When MgZnO2 [R-3m] (-1.5% biaxial strain in the (0001) plane) is calculated with DFT (PBEsol), the lowest optical phonon at the zone centre (negative if imaginary) is 170.6 cm⁻¹ and the mean electronic relative permittivity is 3.981. Experiment gives unstrained La2Sb (I4/mmm) a band gap of 0 eV (a metal, no gap). When La2Sb [I4/mmm] (ε_biax = +2% in the (001) plane, all other strains zero) is calculated with BLYP, the calculated band gap is 0.00 eV. We ran r2SCAN meta-GGA on AlGa2ScO6 [R3] (remark: doubtful) and found that its hole mass (harmonic mean over directions) is 2.344 m_e. We ran DFT-LDA on SnSiO4 [Cmmm] (lattice parameters set to TiSiO4 values) (remark: without LO-TO splitting) and found that its top optical phonon is 958 cm-1. We ran HSE06@PBE on ZrHfCaSrO6 [F-43m] (under 3 GPa) and found that its calculated smallest direct gap is 5.415 eV. Experiment gives unstrained Sb2Te3 (R-3m) a volume of 31.24 Å³/atom (diffraction). When Sb2Te3 [R-3m] (-3% equibiaxial strain in (0001)) is calculated with PBE+D3(BJ), the volume is 30.6 Å³/atom. We ran rigid-ion Morse (force field) on Sc2Ge2O7 [Fd-3m] (-1.6% equibiaxial strain in (111)) and found that its volume is 10.3 Å³/atom. When Sn2MgTeO6 [Fm-3m] (lattice parameters set to MgPb2TeO6 values) is calculated with HSEsol, the calculated smallest direct gap is 3.199 eV. When ScLuSi2O7 [C2] is calculated with DFT (PBEsol), the density is 4.888 g/cm³, the mean distance to the nearest neighbour is 1.728 Å, the lattice constant a is 6.625 Å, the lattice constant b is 8.645 Å, the lattice constant c is 4.707 Å and the β of the conventional cell is 102.0 °. When NiPtFeMn [Pmmm] is calculated with DFT (PBEsol) (remark: not the ground state), the density of states within about 0.2 eV of the Fermi level is 1.152 states/eV per atom, the mean Fermi velocity is 2.895 10⁵ m/s, the spin polarisation near the Fermi level is 27.17 % and the largest spin moment on one atom is 2.630 μB. We ran DFT (PBEsol) on Ge2SiN4 [Cc] and found that its mean electron mass is 0.30 m_e. We ran DFT (PBEsol) on Hg2SSe [R3m] and found that its lowest optical phonon at the zone centre (negative if imaginary) is 21.08 cm⁻¹. We ran PET-OMat-S (machine-learned potential) on PbGeS2 [Pmc21] (remark: doubtful: it includes the strain energy of another functional's geometry) and found that its energy of formation is -0.39 eV/atom. We ran DFT (PBEsol) on MgH2 [Imma] (C2/m symmetry prior to optimization) and found that its calculated smallest direct gap is 2.952 eV. When InLiOTe [Pmm2] is calculated with DFT (PBE), the energy of formation is -0.93 eV/atom. When Pb2OS [P-4m2] is calculated with rev-vdW-DF2, the density is 8.449 g/cm³, the mean distance to the nearest neighbour is 2.651 Å, the lattice constant a is 4.701 Å, the lattice constant c is 4.113 Å and the mean distance from the Pb site to its 4 nearest neighbours is 2.651 Å. When GeSi2O6 [C2] (ε_[001] = -1.2%, uniaxial) is calculated with DFT (PBEsol), the lattice constant a is 8.699 Å, the lattice constant b is 4.939 Å, the lattice constant c is 5.446 Å, the density is 3.191 g/cm³, the mean distance to the nearest neighbour is 1.638 Å and the mean transverse strain is 0.268 %. We ran PET-MAD-S 1.6+D3(BJ) (machine-learned potential) on HgCd4S5 [Imm2] (ε_biax = +3% in the (001) plane, all other strains zero) and found that its lowest optical phonon at the zone centre (negative if imaginary) is 26.51 cm⁻¹. We ran LAK on W2V2Se3Te5 [P3m1] (spins alternating (0001) planes) (remark: doubtful: it includes the strain energy of another functional's geometry) and found that its energy relative to the ferromagnetic start is 0.22 meV per V atom. When ZnPtO2 [P4/nmm] is calculated with HSE06@PBE, the calculated smallest direct gap is 2.147 eV. When Cs2SiCl2F4 [I4/mmm] (-0.5% equibiaxial strain in (110)) is calculated with r2SCAN meta-GGA, the strain normal to the (110) plane is 0.385 %. When MoSeTe [P-3m1] (+2.4% equibiaxial strain in (0001)) is calculated with GLLB-SC, the hole mass (harmonic mean over directions) is 0.895 m_e. We ran DFT (PBEsol) on Ga2AlAs3 [P-4m2] (P-4m2 order with 22% unlike pairs) and found that its calculated band gap is 0.81 eV. We ran DFT-LDA on Sn2FeNbO6 [P4/mmm] (remark: doubtful: it includes the strain energy of another functional's geometry) and found that its energy of formation is -1.93 eV/atom. We ran r2SCAN meta-GGA on Be2C [Fm-3m] (-0.75% uniaxial strain along [111]) and found that its hole mass (harmonic mean over directions) is 0.298 m_e, its energy relative to the unstrained cell is 0.571 meV/atom and its uniaxial stress, positive in tension is -3.667 GPa. When Zn3CdS2Se2 [P3m1] (-3.6% equibiaxial strain in (0001)) is calculated with WC, the volume is 21.0 Å³/atom. In experiments on LaKO2 (R-3m), the volume is 18.49 Å³/atom (diffraction). When LaKO2 [R-3m] is calculated with SevenNet-0+D3(BJ) (machine-learned potential), the volume is 18.4 Å³/atom. When V2TlNdO8 [P4/nnc] is calculated with PBE+U, the volume is 12.7 Å³/atom. When LiZn [Pm-3m] is calculated with WC, the density of states within about 0.2 eV of the Fermi level is 0.311 states/eV per atom, the mean Fermi velocity is 10.52 10⁵ m/s, the shear modulus (Hill average) is 17.16 GPa, the Young's modulus (Hill average) is 44.87 GPa, the elastic constant C11 is 41.03 GPa and the elastic constant C12 is 37.66 GPa. When MoW4V3Zr2 [Cmm2] is calculated with LAK, the density of states within about 0.2 eV of the Fermi level is 0.927 states/eV per atom. We ran DFT (PBEsol) on Mg2NaKAs2 [P4mm] (+3% equibiaxial strain in (100)) (remark: doubtful) and found that its hole mass (harmonic mean over directions) is 0.257 m_e. When unstrained MnSe (NaCl type, Fm-3m) is measured, the band gap is 2.5 eV. When NiAs-type MnSe (+3% equibiaxial strain in (0001)) is calculated with r2SCAN meta-GGA, the calculated band gap is 1.27 eV.